First-principles data

Compound; Symmetry; System; Functional; Remark; Result; expt.
orthorhombic Ge1 O4 Pb1; Cmmm; -; SCAN; -; calculated band gap 0.00 eV; -
rock-salt ZrN; Fm-3m; -; LAK; -; "elastic constant C44 119.2 GPa; Poisson's ratio (Hill average) 0.253; longitudinal speed of sound in a polycrystal 7.967 km/s; transverse speed of sound in a polycrystal 4.583 km/s; elastic Debye temperature 655.3 K"; C44 138 GPa (rock salt), Poisson's ratio 0.25, Debye temperature 515 K (B1, calorimetric, computed per mole of metal atoms only, low-temperature specific heat)
wurtzite CdS; P63mc; ε_[11-20] = -1.6%, uniaxial; Stillinger-Weber (force field); -; "energy relative to the unstrained cell 2.130 meV/atom; uniaxial stress, positive in tension -1.728 GPa"; -
rhombohedral Au1 Pd1; R-3m; -; DFT-r2SCAN; doubtful; density of states within about 0.2 eV of the Fermi level 0.571 states/eV per atom; -
trigonal Ge2 Sc2 Te5; P3m1; P3m1 chemical order, 14% hetero-pairs; DFT (LDA); doubtful: it includes the strain energy of another functional's geometry; energy relative to the P-3m1 order -8.738 meV/atom; -
rhombohedral Ga1 In1 O3; R3c; -; revPBE; -; volume 11.7 Å³/atom; Ga1 In1 O3 (P63/mmc): volume 11.42 Å³/atom (diffraction)
tetragonal Al1 In1 N4 Sc2; I-4m2; -; MACE-MPA-0 (machine-learned potential); without LO-TO splitting; highest zone-center phonon frequency 568 cm-1; -
tetragonal In1 N5 Sc4; I4/m; -; PET-MAD-S 1.6 (machine-learned potential); -; "shear modulus (Hill average) 140.6 GPa; Young's modulus (Hill average) 337.4 GPa; elastic constant C11 359.8 GPa; elastic constant C12 99.61 GPa; elastic constant C13 103.8 GPa; elastic constant C33 353.1 GPa"; -